Simulation summary

crystal	space group	functional	remark	result	measured
orthorhombic Hg3STe2	Imm2, no. 44	DFT (r2SCAN)	-	density 7.667 g/cm³; mean distance to the nearest neighbour 2.662 Å; lattice constant a 4.508 Å; lattice constant b 13.54 Å; lattice constant c 6.308 Å; mean distance from the Hg site to its 4 nearest neighbours 2.758 Å	-
tetragonal PtRhAl2	I4/mmm, no. 139	DFT (PBEsol)	-	density 10.66 g/cm³; mean distance to the nearest neighbour 2.627 Å; lattice constant a 4.041 Å; lattice constant c 6.712 Å; mean distance from the Rh site to its 8 nearest neighbours 2.627 Å	-
tetragonal VCuAu2	I-4m2, no. 119	DFT (r2SCAN)	not the ground state	density 13.66 g/cm³; mean distance to the nearest neighbour 2.778 Å; lattice constant a 3.928 Å; lattice constant c 8.010 Å; mean distance from the Au site to its 12 nearest neighbours 2.796 Å	-
orthorhombic WRu2Cu	Ama2, no. 40	DFT (r2SCAN)	-	density 13.73 g/cm³; mean distance to the nearest neighbour 2.588 Å; lattice constant a 4.359 Å; lattice constant b 9.467 Å; lattice constant c 5.270 Å; mean distance from the Cu site to its 12 nearest neighbours 2.670 Å	-
rhombohedral C5P4	R3c, no. 161	r2SCAN+D3(BJ)	-	density 1.573 g/cm³; mean distance to the nearest neighbour 1.509 Å; lattice constant a 9.955 Å; lattice constant c 13.58 Å; mean distance from the P site to its first shell of neighbours 1.544 Å	-
orthorhombic ZrTaO4F	P2221, no. 17	hybrid DFT (HSE06)	-	density 6.381 g/cm³; mean distance to the nearest neighbour 1.941 Å; lattice constant a 4.098 Å; lattice constant b 6.207 Å; lattice constant c 7.268 Å; mean distance from Ta to its 5 nearest neighbours 1.940 Å	-
orthorhombic Ti3GaAl2	Cmmm, no. 65	DFT (r2SCAN)	-	density 4.673 g/cm³; mean distance to the nearest neighbour 2.799 Å; lattice constant a 3.962 Å; lattice constant b 11.90 Å; lattice constant c 4.027 Å; mean distance from the Ga site to its 12 nearest neighbours 2.819 Å	-
rhombohedral BaPd	R-3m, no. 166	DFT (r2SCAN)	-	density 5.224 g/cm³; mean distance to the nearest neighbour 2.992 Å; lattice constant a 4.613 Å; lattice constant c 25.23 Å; mean distance from the Pd site to its 3 nearest neighbours 2.663 Å	-
orthorhombic Cs2TeS2	Cmc21, no. 36	hybrid DFT (HSE06)	-	density 3.997 g/cm³; mean distance to the nearest neighbour 2.876 Å; lattice constant a 7.982 Å; lattice constant b 11.41 Å; lattice constant c 8.346 Å; mean distance from the Cs site to its 9 nearest neighbours 3.788 Å	a = 7.834, b = 11.267, c = 8.23 Å (on the paper's own axes)
cubic ZnLaScCd	F-43m, no. 216	DFT (r2SCAN)	-	density 6.079 g/cm³; mean distance to the nearest neighbour 3.177 Å; lattice constant a 7.338 Å; mean distance from the Zn site to its 8 nearest neighbours 3.177 Å	-
stannite Ag2CdGeSe4	I-42m	DFT (r2SCAN)	-	density 5.625 g/cm³; mean distance to the nearest neighbour 2.486 Å; lattice constant a 5.892 Å; lattice constant c 12.19 Å; mean distance from Se to its 4 nearest neighbours 2.586 Å	-
trigonal lithium indium disulfide (LiInS2)	P-3m1, no. 164	hybrid DFT (HSE06)	-	density 4.112 g/cm³; mean distance to the nearest neighbour 2.642 Å; lattice constant a 3.722 Å; lattice constant c 6.257 Å; mean distance from the In site to its 6 nearest neighbours 2.625 Å	LiInS2 (Pna21): density = 3.52 g/cm³ (single crystal, as-grown, yellowish)
Cu2Te2S	C2/m	DFT (r2SCAN)	-	density 6.074 g/cm³; mean distance to the nearest neighbour 2.394 Å; lattice constant a 16.71 Å; lattice constant b 3.971 Å; lattice constant c 6.839 Å; β of the conventional cell 93.05 °	-
tetragonal cesium hexabromotellurate(IV) (Cs2TeBr6)	I4/mmm, no. 139	hybrid DFT (HSE06)	-	density 4.104 g/cm³; mean distance to the nearest neighbour 2.985 Å; lattice constant a 7.932 Å; lattice constant c 11.23 Å; mean distance from the Cs site to its 12 nearest neighbours 3.968 Å	-
tetragonal Ti5V3	P4/mmm, no. 123	DFT (r2SCAN)	-	density 5.190 g/cm³; mean distance to the nearest neighbour 2.673 Å; lattice constant a 3.148 Å; mean distance from the V site to its 8 nearest neighbours 2.678 Å	-
orthorhombic ordered Hf0.5Zr0.5Al	Amm2, no. 38	DFT (r2SCAN)	-	density 6.996 g/cm³; mean distance to the nearest neighbour 2.749 Å; lattice constant a 4.258 Å; lattice constant b 3.327 Å; lattice constant c 10.85 Å; mean distance from the Al site to its 9 nearest neighbours 2.853 Å	-